Computed values

DFT (r2SCAN) predicts that Y₄Ni₄Si₇ [Cmcm, #63] has a net magnetization of 0.0 μ_B/atom.
r2SCAN+rVV10 gives ZrP₂S₆ [P4₂/m, #84] a mass density of 2.69 g/cm3, a formation energy with respect to competing phases of -14 meV per atom and a cohesive energy per atom of 4.30 eV atom⁻¹.
hybrid DFT (HSE06) gives potassium hexafluoroantimonate(V) [P3̄1c, #163] a computed Eg^dir of 7.95 eV.
rev-vdW-DF2 predicts that CaTiN2 [P4/nmm] has a net magnetization of 0.0 μ_B/atom.
DFT (r2SCAN) predicts that Mn₅Ge₃N [P6₃/mcm, #193] has a mass density of 7.02 g/cm3, a cohesive energy per atom of 3.83 eV atom⁻¹ and an electronic density of states at the Fermi level N(EF) of 0.424 per eV per atom.
r2SCANh gives Lu₂Hf₅O₁₃ [P1̄, #2] a formation energy of -3.8 eV atom⁻¹.
TASK predicts that β-calcium nitride has an excess of the minimum direct energy gap over Eg (DFT, TASK functional) of 0.15 eV.
r2SCAN+rVV10 gives Cs₂Na₂TiTe₄ [C222, #21] a net magnetization of 0.0 μ_B/atom.
DFT-PBE predicts that vacancy-ordered double perovskite cesium hexachlorotellurate has a cell volume per atom of 36 A^3/atom. When it is measured, the volume is 31.69 Å³/atom (diffraction).
r2SCAN+rVV10 gives cesium bismuth bromide [R32, #155] a cell volume per atom of 41 A^3/atom. In the lab, Cs3Bi2Br9 (P-3m1) shows a volume of 38.79 Å³/atom (diffraction).
DFT (r2SCAN) predicts that Zr₄CoSi [I422, #97] has a cell volume per atom of 19 A^3/atom.
r2SCAN+rVV10 gives Tl₄CuO₂I₂ [Ibam, #72] a mass density of 7.65 g/cm3, a formation energy with respect to competing phases of 64 meV per atom and a cohesive energy per atom of 3.13 eV atom⁻¹.